cubic Mo6AlPt intermetallic in Pm-3
functional: r²SCAN
calculated band gap: 0.00 eV

orthorhombic FeCo3 intermetallic in Cmmm, +2.4% equibiaxial strain in (001)
functional: revTPSS
net spin moment: 1.91 μB/atom

rhombohedral HgZnSeTe in R3m, -3% uniaxial deformation along [0001], cell otherwise fixed
functional: PBE0
calculated minimum vertical band gap: 1.118 eV

LiAgGa2 in Fm-3m
functional: GGA-PBE
average volume per atom: 16.7 Å3/atom

tetragonal V2Se5 (vanadium selenide) in I4/mmm
functional: PET-MAD-S 1.6 (machine-learned potential)
average volume per atom: 34.0 Å3/atom

cubic MnCr2O4 (manganese chromium oxide) in F-43m, +2% equibiaxial strain in (001)
functional: r²SCAN
maximum site-projected spin moment: 3.964 Bohr magnetons

tetragonal Sr2TiSnO6 (strontium titanium tin oxide) in I4/m, uniaxial strain ∥ [110]: +3%
functional: vdW-DF-C09
average volume per atom: 12.8 Å3/atom

cubic BaSrHf2O6 (barium strontium hafnium oxide) in Fm-3m
functional: GGA-PBE
calculated minimum vertical band gap: 3.580 eV

orthorhombic Ba2Sn3 intermetallic in Immm, -0.8% equibiaxial strain in (010)
functional: GGA-PBEsol
average volume per atom: 34.2 Å3/atom

In3GaSe4 in Pm
functional: PBE+D3(BJ)
remark: without LO-TO splitting
top zone-centre optical mode: 254 cm^-1

rutile-type ZrO2 in P4_2/mnm, +1.2% equibiaxial strain in (001)
functional: GGA-PBE
remark: without LO-TO splitting
top zone-centre optical mode: 732 cm^-1
lab value: unstrained ZrO2 (monoclinic, P21/c): highest zone-centre phonon = 753 cm⁻¹ (powder, Raman spectroscopy)

tetragonal La2ScAlO6 (lanthanum scandium aluminum oxide) in P4/mmm, 5 GPa
functional: GGA-PBE
average volume per atom: 12.0 Å3/atom

AlB2-type YB2 in P6/mmm, uniaxial strain ∥ [1-100]: +1.5%
functional: GGA-PBE
density of states N(E) averaged over approximately EF ± 0.2 eV: 0.311 states/eV per atom
average vF: 6.140 10⁵ m/s

Mg2ZnCl6 in C2/m, +2% biaxial strain in the (001) plane, other dimensions held
functional: PBE+D3(BJ)
softest optical mode frequency at q = 0 (negative if unstable): 84.09 cm^-1
average electronic part of the relative permittivity: 3.037
n∞ (orientational average): 1.743

rhombohedral Ti3TaCo12 intermetallic in R-3m, +1.2% equibiaxial strain in (0001)
functional: EAM (force field)
average volume per atom: 12.8 Å3/atom

trigonal CoPtNi intermetallic in P3m1, uniaxial strain ∥ [11-20]: +1.5%
functional: GGA-PBEsol
average volume per atom: 12.4 Å3/atom

β-Sn3N4 in P6_3/m
functional: GGA-PBE
B0: 107 GPa
lab value: Sn3N4 (γ, spinel, Fd-3m): bulk modulus = 149 GPa (equation of state)

hexagonal Na3P
functional: HSE06
calculated band gap: 1.11 eV

tetragonal Sr2CdTeS6 in I4/m
functional: LDA
density of states N(E) averaged over approximately EF ± 0.2 eV: 0.174 states/eV per atom

Ta3NbC4 in Cmmm
functional: PET-MAD-S 1.6 (machine-learned potential)
average volume per atom: 11.1 Å3/atom

monoclinic Fe2CoNiB4 (iron cobalt nickel boride) in Pm
functional: PET-OMat-S (machine-learned potential)
Voigt–Reuss–Hill shear modulus: 130.9 GPa
Young's modulus (Voigt–Reuss–Hill average): 337.6 GPa
ν (Hill average): 0.290
longitudinal sound velocity vl (polycrystalline): 7.850 km/s
transverse wave speed cT in a polycrystalline solid: 4.272 km/s
Debye temperature from elastic constants: 712.7 K

orthorhombic TiNb intermetallic in Cmmm
functional: GGA-PBEsol
average volume per atom: 16.9 Å3/atom

hcp Pd in P63/mmc
functional: RPBE
remark: without LO-TO splitting
top zone-centre optical mode: 193 cm^-1

tetragonal InTe (indium telluride) in I4/mcm
functional: PET-MAD-S 1.6 (machine-learned potential)
heat of formation: -0.40 eV per atom
lab value: formation enthalpy = -17.2 kcal/mol (298 K)

rhombohedral RuNiGe4 (ruthenium nickel germanide) in R-3m, uniaxial strain ∥ [11-20]: -1%
functional: GGA-PBE
average volume per atom: 16.8 Å3/atom

tetragonal LaSr2NbO6 (lanthanum strontium niobium oxide) in P4/mmm
functional: LAK
remark: doubtful: it includes the strain energy of another functional's geometry
heat of formation: -2.95 eV per atom

rhombohedral CoAg intermetallic in R-3m, uniaxial strain ∥ [0001]: +2.25%
functional: GGA-PBEsol
density of states N(E) averaged over approximately EF ± 0.2 eV: 1.103 states/eV per atom
average vF: 3.277 10⁵ m/s
spin polarisation in the vicinity of the Fermi level: -73.31 %
maximum site-projected spin moment: 1.760 Bohr magnetons
energy difference ΔE with respect to the unstrained lattice: 4.070 meV per atom
applied uniaxial stress (σ > 0 for tension): 4.299 GPa

monoclinic PtPdTe2Se2 in Pm, 0.5 GPa
functional: PET-OMAD-S (machine-learned potential)
average volume per atom: 21.5 Å3/atom

tetragonal CoF2 (cobalt fluoride) in P4_2/mnm, -3% equibiaxial strain in (001)
functional: PET-OMat-S (machine-learned potential)
average volume per atom: 11.7 Å3/atom
lab value: unstrained CoF2 (P42/mnm): volume = 11.68 Å³/atom (diffraction)

monoclinic Sc3InAlN5 (scandium indium aluminum nitride) in Cm
functional: SevenNet-l3i5+D3(BJ) (machine-learned potential)
heat of formation: -1.45 eV per atom

W2MoReTe8 in Pm, -0.8% biaxial strain in the (001) plane
functional: GGA-PBE
density of states N(E) averaged over approximately EF ± 0.4 eV: 0.353 states/eV per atom

ScTeCl, sheet, +2% uniaxial strain along a shortest lattice vector, other dimensions held
functional: PET-OMAD-S (machine-learned potential)
energy difference ΔE with respect to the unstrained lattice: 0.802 meV per atom
uniaxial membrane stress (negative in compression): 0.281 N/m